DFT results

Within DFT (PBEsol), tungsten(IV) chloride in #12 is found to have a V/N of 24.8 Å³ per atom. monazite-type cerium orthophosphate was studied in B3LYP, where its spin magnetic moment of Ce equals 0.95 μ_B. Within DFT (PBE), beta-sodium disulphide is found to have a ΔEf of -0.84 eV atom⁻¹. Experiment gives it a formation enthalpy of -398 kJ/mol (powder, 298.15 K, experimental value quoted from the National Bureau of Standards tables). nickelous carbonate in #167 was studied in rev-vdW-DF2, where its spin magnetic moment of Ni equals 1.53 μ_B. Experimentally, it has an ordered moment of 1.9 μB (for Ni, at 4.5 K, by neutron diffraction, on a powder). pyrite-type platinum diantimonide was studied in vdW-DF-cx, where its longitudinal elastic wave velocity equals 4.30 km/s, its shear-wave speed equals 2.38 km/s and its ΘD equals 277 K. In the lab, PtSb2 (Pa-3) shows a Debye temperature of 325 K (single crystal, 300 K, calorimetric, approximate, n-type, n = 2.26e18 cm-3 at 77 K, heat capacity). perovskite europium titanium oxide in #221 was studied in rev-vdW-DF2, where its rigidity modulus μ of the isotropic aggregate equals 106 GPa, its E (polycrystalline average) equals 267 GPa, its Poisson coefficient ν in the isotropic approximation equals 0.262, its stiffness matrix element C11 equals 351 GPa, its stiffness matrix element C12 equals 105 GPa and its stiffness matrix element C13 equals 105 GPa. In experiments on it, the Young's modulus is 280 GPa (from the resonant ultrasound elastic moduli of Li et al.), the C11 is 307.2 GPa (cubic perovskite, single crystal, 288 K, resonant ultrasound spectroscopy) and the C12 is 107.1 GPa (at 288 K, by resonant ultrasound spectroscopy, on a single crystal). zinc-blende beryllium monosulfide (single point on the r2SCAN geometry) was studied in G0W0@PBE, where its calculated band-gap energy equals 4.65 eV. Experimentally, BeS (F-43m) has a band gap of 5.5 eV. Cu3SbSe3 in Pnma was studied in optB86b-vdW, where its V/N equals 20.4 Å³ per atom. When it is measured, the volume is 20.70 Å³/atom (diffraction).